AM05 predicts that calcite-type vanadium borate [R-3c, #167] has a lattice constant a of 4.597 Å and a lattice constant c of 14.436 Å. In the lab, VBO3 (R-3c) shows a = 4.573, c = 14.32 Å (diffraction).
DFT (PBEsol) predicts that Ba3P4S16Tb2 [Pbcn, #60] has a lattice constant a of 18.923 Å, a lattice constant b of 10.204 Å and a lattice constant c of 12.530 Å. When it is measured, a = 19.113, b = 10.261, c = 12.616 Å (293 K, diffraction, on the paper's own axes).
HSE06 hybrid DFT gives skutterudite iridium triantimonide a lattice constant a of 9.273 Å. When it is measured, a = 9.253 Å.
r2SCAN0 predicts that cubic praseodymium dihydride has a lattice constant a of 5.552 Å. In experiments on it, a = 5.491 Å (diffraction).